Computed values

In experiments on Ba2CoWO6 (Fm-3m), the volume is 13.30 Å³/atom (diffraction). Within HSE06, Ba2CoWO6 in Fm-3m is found to have an atomic volume of 13.3 A^3/atom. (C4H4N2)(C2Br4) in P-1 was studied in r2SCAN+rVV10, where its atomic volume equals 16.1 A^3/atom. Pt2La2GeSi5 in P4mm was studied in PBEsol, where its atomic volume equals 18.3 A^3/atom. Within r2SCAN+rVV10, Fr2GeRnF6 in I4/mmm is found to have an atomic volume of 22.9 A^3/atom.